Y2BeO4 (Pnma): theory against experiment

Volume
- calculated, DFT-r2SCAN: 12.98 Å³/atom
- calculated, DFT-HSE06: 12.96 Å³/atom
- calculated, DFT-PBEsol: 12.79 Å³/atom
- calculated, r²SCAN+rVV10: 12.86 Å³/atom
- expt.: 12.98 Å³/atom (diffraction)